DFT results

We ran PBEsol on the (11-20) surface of AgBiS2 in R-3m (8.0 Å film) and found that its VBM depth below vacuum is 4.72 eV. We ran SevenNet-0 (machine-learned potential) on a neutral lithium antisite on the arsenic site in LiMnAs in P4/nmm (24-atom host supercell, chemical potentials taken from the elemental phases) and found that its defect formation enthalpy ΔHf is 2.47 eV. When a neutral O interstitial in Ca6HfO8 in Fm-3m (30-atom cell, from the pure elements) is calculated with r2SCAN (remark: doubtful: it includes the strain energy of another functional's geometry), the defect formation enthalpy ΔHf is 1.03 eV. When a neutral Zr vacancy in ZrNbO4 in P-4m2 (24-atom cell) is calculated with r2SCAN, the average outward displacement of the defect's nearest neighbors is 0.326 Å and the maximum change in position of a host atom is 0.335 Å. Experimentally, Ca2ZnN2 (I4/mmm) has an optical gap of 1.6 eV (roughly, an indirect gap, at 300 K, by diffuse reflectance, on a polycrystal). We ran PBE on a neutral N vacancy in Ca2ZnN2 in I4/mmm (25-atom cell) and found that its theoretical widest DOS gap near the Fermi level EF is 0.858 eV and its theoretical highest occupied to lowest unoccupied eigenvalue gap is 0.000 eV. We ran MACE-MPA-0 (machine-learned potential) on a (001) slab of alpha-WSi2 (film thickness 15.6 Å) and found that its γ_surf is 2.23 J/m2. We ran PBEsol on the (11-20) surface of MgCdSSe in P3m1 (10.4 Å film) and found that its γ_surf is 0.41 J/m2. As measured, bulk ZrI2 (β (WTe2 type), Pmn21) has a band gap of 0.1 eV (approximate, electrical). When a sheet of ZrI2 in Pmn21 (2 layers) is calculated with HSE06@PBE, the theoretical minimum vertical band gap is 0.841 eV. When a neutral Si vacancy (site 1 of 10) in Ge2Si5 in R3m (42-atom cell) is calculated with PBE, the theoretical highest occupied to lowest unoccupied eigenvalue gap is 0.000 eV. We ran vdW-DF-cx on the (11-20) surface of RuCoNi in P3m1 (5.1 Å film) and found that its net spin moment is 0.68 μB/atom. When GaSe (P-6m2) is measured, the volume is 24.14 Å³/atom (diffraction). We ran PET-MAD-S 1.6 (machine-learned potential) on GaSe in P63/mmc and found that its cell volume per atom is 20.7 A^3/atom. When titanium replacing indium (3-fold site) in In2CS in P3m1 (ε_biaxial = +1%, strain plane (0001) in the ordered-cell basis, Ti doping level 12.5%) is calculated with PBEsol, the a is 3.828 Å, the length of lattice vector c is 6.510 Å, the average distance from the dopant site to its 3 nearest neighbors is 2.103 Å and the relative variation of the volume per atom is -1.213 %. We ran PET-OMAD-S (machine-learned potential) on a (110) slab of ordered Sn0.5Si0.5O2 in I41/amd (film thickness 4.6 Å) and found that its γ_surf is 1.16 J/m2. We ran PBEsol on a 2D form of TaVO5 in P21/m (thickness of 2 layers) and found that its electron affinity χ is 6.72 eV. When the (10-10) surface of Zr2CN in R-3m (5.6 Å film) is calculated with LDA (remark: doubtful: it includes the strain energy of another functional's geometry), the γ_surf is 3.59 J/m2. When a 2D form of FeCl2 in R-3m (thickness of 3 layers) is calculated with PBEsol, the near-Fermi-level density of states (DOS, window half-width ≈ 0.2 eV) is 0.854 states/eV per atom, the spin polarisation in the vicinity of the Fermi level is -100 % and the largest local magnetic moment (spin contribution) is 3.403 μB. When a (110) slab of LiAlF4 in P-43m (film thickness 11.7 Å) is calculated with PBEsol, the γ_surf is 0.29 J/m2. We ran r2SCAN on germanium replacing aluminum in fluorite-type Al2Cu in Fm-3m (12.5% Ge substitution) (remark: doubtful) and found that its near-Fermi-level density of states (DOS, window half-width ≈ 0.4 eV) is 0.281 states/eV per atom. When a (0001) slab of LuAl3 in P63/mmc (film thickness 6.9 Å) is calculated with r2SCAN, the work function is 3.83 eV. We ran r2SCAN on a neutral vacancy on the antimony sublattice in SrZn2Sb2 in P-3m1 (30-atom supercell) and found that its near-Fermi-level density of states (DOS, window half-width ≈ 0.4 eV) is 0.118 states/eV per atom. We ran r2SCAN on a neutral H interstitial in hcp Y in P63/mmc (36-atom cell) and found that its maximum change in position of a host atom is 0.147 Å. Measurements on undoped Sr2ZnMoO6 (I4/m) find a band gap of 2.7 eV (powder, diffuse reflectance). We ran r2SCAN+D3(BJ)-ATM on tungsten replacing molybdenum in tetragonal Sr2ZnMoO6 (1 out of 4) and found that its theoretical widest DOS gap near the Fermi level EF is 2.594 eV and its theoretical highest occupied to lowest unoccupied eigenvalue gap is 2.594 eV. When a 2D form of In6Se5S in Cm (layer number N = 1) is calculated with PBE+D3(BJ), the cleavage energy Ecl is 0.30 J/m2. We ran PW91 on a (110) slab of IrRhZnGe in F-43m (film thickness 6.5 Å) (remark: doubtful: it includes the strain energy of another functional's geometry) and found that its γ_surf is 1.13 J/m2. We ran PBEsol on CoNiSi in Pnma and found that its formation enthalpy is -0.56 eV/atom. We ran PBE on a 2D form of BN in P-6m2 (layer number N = 1) and found that its VBM depth below vacuum is 5.75 eV. When antimony replacing silicon (site 1 of 2) in GeSi2N4 in P21/m (12.5% Sb substitution) is calculated with PBEsol (remark: doubtful), the relative variation of the volume per atom is 3.645 %. We ran LDA on a (100) film of Au3In (about 7 Å thick, with Cd for the outermost Au) (remark: doubtful) and found that its near-Fermi-level density of states (DOS, window half-width ≈ 0.2 eV) is 0.258 states/eV per atom. We ran BLYP on a (110) slab of Fe2CoAl in P4/mmm (film thickness 7.7 Å) and found that its near-Fermi-level density of states (DOS, window half-width ≈ 0.2 eV) is 0.972 states/eV per atom, its spin polarisation in the vicinity of the Fermi level is -60.50 % and its largest local magnetic moment (spin contribution) is 2.421 μB. We ran PET-OMat-S (machine-learned potential) on Fe2NiO3 in I4/mmm (remark: without LO-TO splitting) and found that its maximum zone-center phonon frequency (no LO-TO splitting) is 459 cm⁻¹. When a neutral Al-on-In antisite in InAl2P3 in Imm2 (30-atom cell, from the pure elements) is calculated with MACE-MPA-0 (machine-learned potential), the defect formation enthalpy ΔHf is -0.74 eV. When a neutral Ti vacancy (site 1 of 3) in Ti5C2N3 in C2/m (30-atom cell, from the pure elements) is calculated with PBEsol, the defect formation enthalpy ΔHf is 5.41 eV.